First-principles data

| compound | symmetry | system | method | remark | highest-frequency Γ mode without LO–TO splitting [cm⁻¹] | experiment |
|---|---|---|---|---|---|---|
| LuScAsTe | R3m | - | HSE06 | without LO-TO splitting | 249 | - |
| Y2PdAg | P4/mmm | -2% biaxial strain in the (110) plane | HSE06 | without LO-TO splitting | 179 | - |
| Hf₃CN₂ | Immm | - | r2SCAN | without LO-TO splitting | 618 | - |
| Zn2P2O7 | C2/c | - | r2SCAN | without LO-TO splitting | 1221 | - |
| CsGaTe₂ | C2/c | - | r2SCAN | without LO-TO splitting | 233 | - |
| Rb₄SSe | R-3m | - | PET-OMAD-S (machine-learned potential) | without LO-TO splitting | 160 | - |
| In₂Al₂PAs₃ | P3m1 | - | r2SCAN | without LO-TO splitting | 427 | - |
| Al₅PSb₄ | R3m | at 3 GPa | r2SCAN | without LO-TO splitting | 442 | - |
| AlB₂N₃ | P-4m2 | at 3 GPa | PBEsol | without LO-TO splitting | 1161 | - |
| MgPbSSe | P4/mmm | on the lattice of MgCdSSe | r2SCAN | without LO-TO splitting | 252 | - |
| Cd4Hg2Se2TeS3 | C2 | at 2 GPa | HSE06 | without LO-TO splitting | 284 | - |
| Ti₂PtAl₃ | Cmmm | - | HSE06 | without LO-TO splitting | 362 | - |
| HfTa2O4 | I41/amd | - | r2SCAN | without LO-TO splitting | 671 | - |
| RuGaGe | F-43m | - | PBEsol | without LO-TO splitting | 186 | - |
| KCaBr3 | Cmcm | - | PET-OMat-S (machine-learned potential) | without LO-TO splitting | 206 | - |
| Cu₂ZrP₂ | P-3m1 | - | r2SCAN | without LO-TO splitting | 351 | - |
| Rb2CdO2 | Ibam | - | r2SCAN | without LO-TO splitting | 429 | - |
| NbAl | Cmcm | - | HSEsol | without LO-TO splitting | 486 | - |
| GaAl₆N₃P₄ | R3m | - | PET-MAD-S 1.6 (machine-learned potential) | without LO-TO splitting | 727 | - |
| MgCd₃Zn₂O₆ | P3m1 | - | PET-MAD-S 1.6 (machine-learned potential) | without LO-TO splitting | 616 | - |
| MoS₃ | Imma | - | CHGNet 0.3.0 (machine-learned potential) | without LO-TO splitting | 484 | - |
| H₆O₂ICl | R3m | -1% biaxial strain in the (0001) plane | HSE06+D3 | without LO-TO splitting | 3098 | - |
| TaTiCo₆ | P4/mmm | - | PBEsol | without LO-TO splitting | 286 | - |
| BaPd₂Ag₄ | I4/mmm | - | PBEsol | without LO-TO splitting | 190 | - |
| HfPtGa | P6₃/mmc | - | optB86b-vdW | without LO-TO splitting | 222 | - |
| hexagonal CdTe | - | +3% shear strain between [11-20] and [1-100] | PBEsol | without LO-TO splitting | 146 | unstrained CdTe (F-43m): highest zone-centre phonon = 141 cm⁻¹ (Raman scattering) |
| Cs₂SnF₃Br | I4mm | - | PBEsol | without LO-TO splitting | 439 | - |
| InAlPAs | Pmm2 | +1.5% uniaxial strain along [001], other dimensions held | PET-MAD-S 1.6 (machine-learned potential) | without LO-TO splitting | 413 | - |
| Si₃C | C2/m | +0.75% biaxial strain in the (001) plane | PET-OMat-S (machine-learned potential) | without LO-TO splitting | 653 | - |
| SrLaAgSn | F-43m | - | HSE06 | without LO-TO splitting | 126 | - |
| Hg₇S₂Se₃Te₂ | R3m | on the lattice of Cd7S2Se3Te2 | PBEsol | without LO-TO splitting | 261 | - |
| NbPtCu₄ | F-43m | - | HSE06 | without LO-TO splitting | 372 | - |